Crystal  Space group  System  experiment  Method  Remark  Highest Γ-point phonon frequency [1/cm]
MgSnN<sub>2</sub> (magnesium tin nitride)  P3m1  -  -  DFT-PBEsol  without LO-TO splitting  651
Mg<sub>4</sub>CGe  P4/mmm  -  -  SevenNet-l3i5 (machine-learned potential)  without LO-TO splitting  341
wurtzite gallium nitride  -  +3.6% biaxial strain in the (0001) plane, other dimensions held  unstrained GaN (P63mc): highest zone-centre phonon 692 cm⁻¹ (300 K, inelastic x-ray scattering)  GFN1-xTB (tight binding)  without LO-TO splitting  433
cubic Laves phase ZrW<sub>2</sub>  -  -  -  DFT-PBE  without LO-TO splitting  256
Si<sub>5</sub>C<sub>4</sub>Ge  I-4  -  -  rev-vdW-DF2  without LO-TO splitting  751
cubic CsPbBr3  Pm-3m  -3% uniaxial strain along [110]  -  PET-OMAD-S (machine-learned potential)  without LO-TO splitting  103
LiZnAuSn  F-43m  -  -  DFT-PBEsol  without LO-TO splitting  276
B1 sodium chloride  -  on the lattice of AgCl  NaCl (Fm-3m): highest zone-centre phonon 164 cm⁻¹ (film, far-infrared transmission)  DFT-PBEsol  without LO-TO splitting  205
ZrHfH<sub>2</sub>  Pmm2  -  -  PET-OMat-S (machine-learned potential)  without LO-TO splitting  1329
hcp aluminum  P6<sub>3</sub>/mmc  -  -  DFT-PBE  without LO-TO splitting  303
LiPdSn<sub>2</sub>  Fm-3m  -  -  MACE-MPA-0 (machine-learned potential)  without LO-TO splitting  226
SnBiSbTe<sub>4</sub>  -  2D form, +1.5% biaxial strain in its plane  -  DFT-PBEsol  without LO-TO splitting  159
SiGe  Ama2  +0.8% uniaxial strain along [100]  Si0.5Ge0.5 (diamond-type random alloy, Fd-3m): highest zone-centre phonon 490 cm⁻¹ (film, 300 K, Raman scattering)  DFT-PBEsol  without LO-TO splitting  465
BaSrMg<sub>4</sub>As<sub>4</sub>  P-3m1  -  -  DFT-PBE  without LO-TO splitting  287
HgZn<sub>2</sub>In  F-43m  -  -  PET-OMat-S (machine-learned potential)  without LO-TO splitting  83
Cs<sub>2</sub>GeF<sub>6</sub> (cesium hexafluorogermanate)  Fm-3m  -  highest zone-centre phonon 614 cm⁻¹ (powder, Raman)  DFT-PBE  without LO-TO splitting  550